[r2SCAN meta-GGA] β-lithium gallate: volume per atom = 10.8 Å^3/atom; vs measured: volume = 10.75 Å³/atom (diffraction)
[HSE06@PBE] SrPbTe2 (11-20) surface (space group R-3m, #166), 4.7 Å thick layer: ionization potential = 5.25 eV
[DFT (PBEsol)] orthorhombic iridium monosilicide (001) surface, 12.5 Å thick layer: electron work function = 4.85 eV; vs measured: IrSi (Pnma): work function = 5.08 eV (photoemission in UHV)
[DFT (PBE)] MnNiP (space group Pnma, #62): net spin moment = 0.67 Bohr magnetons per atom